| compound | space group | case | theory | remark | result | lab value |
|---|---|---|---|---|---|---|
| In$_{2}$GeSiO$_{7}$ | No. 8 | -1.5% (001) biaxial strain | PET-MAD-S 1.6+D3(BJ) (machine-learned potential) | - | volume 12.2 Å³/atom | - |
| MgSn$_{5}$O$_{6}$ | No. 8 | under 9 GPa pressure | r2SCAN+D3(BJ) | - | lattice constant a 9.977 Å; lattice constant b 5.236 Å; lattice constant c 6.775 Å; density 6.769 g/cm³; mean distance to the nearest neighbour 2.080 Å; shortest distance from O to its first shell of neighbours 1.974 Å | - |
| VHfSSe$_{3}$ | No. 6 | - | PBE+D3(BJ) | - | volume 20.9 Å³/atom | - |
| tetragonal strontium titanate | No. 140 | +3% axial strain in the [001] direction | PBEsol | - | mean transverse strain -0.836 % | - |
| In3P2As | Imm2 | - | GFN1-xTB (tight binding) | - | lowest optical phonon at the zone centre (negative if imaginary) 39.72 cm⁻¹ | - |
| Ag$_{2}$I$_{3}$ | No. 167 | under 2 GPa pressure | PET-MAD-S 1.6 (machine-learned potential) | - | volume 30.4 Å³/atom | - |
| ScRh$_{6}$C$_{2}$S$_{2}$ | No. 6 | +2% (100) biaxial strain | PBEsol | - | volume 13.1 Å³/atom | - |
| Cd$_{3}$HgTe$_{4}$ | No. 215 | (001) plane strained biaxially by +2%, remaining dimensions unchanged | LDA | - | mean distance to the nearest neighbour 2.820 Å; shortest distance from Te to its first shell of neighbours 2.819 Å; longest distance from Te to its first shell of neighbours 2.832 Å | - |
| 3C-SiC | F-43m | +2.4% uniaxial strain along [001], other dimensions held | GW (G0W0 from PBE) | - | calculated smallest direct gap 5.543 eV | unstrained SiC (3C, F-43m): smallest direct gap = 5.8 eV (X5v-X1c critical point transition, assigned with band calculation, reflectivity) |
| barium germanate (BaGeO$_{3}$) | No. 38 | at the lattice parameters of BaSiO$_{3}$ | GW (G0W0 from PBEsol) | - | calculated band gap 4.08 eV | - |
| Na$_{2}$PtO$_{2}$ | No. 71 | +1.2% (001) biaxial strain | PBE | - | mean electron effective mass 0.89 m_e | - |
| zinc silicon nitride (ZnSiN$_{2}$) | No. 160 | - | LDA | doubtful: it includes the strain energy of another functional's geometry | formation energy -0.82 eV/atom | - |
| ZnSnSi$_{2}$O$_{7}$ | No. 5 | - | LDA | - | hole mass (harmonic mean over directions) 2.101 m_e | - |
| beta-silicon nitride | - | - | PBE | doubtful: it includes the strain energy of another functional's geometry | formation energy -0.99 eV/atom | formation enthalpy = -828 kJ/mol (powder, 298.15 K, fluorine combustion calorimetry) |
| VMoGe$_{4}$ | No. 11 | -1% axial strain in the [100] direction | PBE | - | density of states within about 0.4 eV of the Fermi level 0.460 states/eV per atom; energy relative to the unstrained cell 0.981 meV/atom; uniaxial stress, positive in tension -1.974 GPa | - |
| MgHgI$_{4}$ | No. 115 | - | PBE+D3(BJ) | - | lattice constant a 4.355 Å; lattice constant c 12.61 Å; density 5.087 g/cm³; mean distance to the nearest neighbour 2.789 Å; shortest distance from I to its first shell of neighbours 2.745 Å; longest distance from I to its first shell of neighbours 2.833 Å | - |
| Cu$_{6}$SbAsSe$_{8}$ | No. 38 | -0.75% (001) biaxial strain | r2SCAN | - | lattice constant a 7.871 Å; lattice constant b 7.883 Å; lattice constant c 11.30 Å; density 5.728 g/cm³; mean distance to the nearest neighbour 2.404 Å; shortest distance from As to its first shell of neighbours 2.474 Å | - |
| K$_{2}$TaNbO$_{6}$ | No. 38 | - | LDA | doubtful: it includes the strain energy of another functional's geometry | formation energy -3.08 eV/atom | - |
| β-germanium nitride | No. 176 | +1.5% axial strain in the [0001] direction | PBEsol | - | volume 12.7 Å³/atom | - |
| Sr$_{2}$ZrTiO$_{6}$ | No. 225 | -1% axial strain in the [001] direction | rigid-ion Morse (force field) | - | volume 13.1 Å³/atom | - |
| WSi | No. 65 | at the lattice parameters of TiSi | r2SCAN | - | mean distance to the nearest neighbour 2.638 Å; mean distance from the W site to its 12 nearest neighbours 2.737 Å | - |
| lanthanum yttrium oxide (LaYO$_{3}$) | No. 156 | +2% axial strain in the [11$\bar{2}$0] direction | revPBE | - | calculated smallest direct gap 4.493 eV | - |
| SiGe | No. 51 | under 3 GPa pressure | GFN1-xTB (tight binding) | - | lowest optical phonon at the zone centre (negative if imaginary) 66.04 cm⁻¹ | - |
| CoTi2Al | R3m | on the lattice of CoCu2Al | PBE | - | resistivity times mean free path, ρλ (mean over directions) 12.09 10⁻¹⁶ Ω m²; resistivity times mean free path, ρλ (in the basal plane) 10.01 10⁻¹⁶ Ω m²; resistivity times mean free path, ρλ (along c) 20.70 10⁻¹⁶ Ω m² | - |
| KIn$_{2}$CP | No. 99 | -1.5% (110) biaxial strain | r2SCAN | - | energy relative to the unstrained cell 3.375 meV/atom; mean in-plane stress, positive in tension -1.345 GPa | - |
| Sr2TiRuO6 | P4/mmm | - | PBEsol | doubtful | volume 11.8 Å³/atom | - |
| AlB$_{3}$N$_{3}$As | No. 25 | - | MACE-MPA-0 (machine-learned potential) | doubtful: it includes the strain energy of another functional's geometry | formation energy -0.41 eV/atom | - |
| NaMgBO$_{3}$ | No. 15 | +1% axial strain in the [100] direction | PBE | - | static dielectric constant 9.0 | - |
| cesium magnesium fluoride (CsMgF$_{3}$) | No. 221 | - | LDA | without LO-TO splitting | highest zone-center phonon frequency 344 cm-1 | - |
| ordered In0.25Ga0.25Al0.5N | No. 6 | - | PBE | - | mean distance from the N site to its 4 nearest neighbours 1.997 Å | - |
| mercuric sulfate (HgSO$_{4}$) | No. 216 | - | HSE06@PBE | - | calculated smallest direct gap 3.735 eV | - |
| Ge$_{6}$SSe$_{2}$Te$_{3}$ | No. 12 | under 1.5 GPa pressure | PET-OMat-S (machine-learned potential) | - | volume 23.8 Å³/atom | - |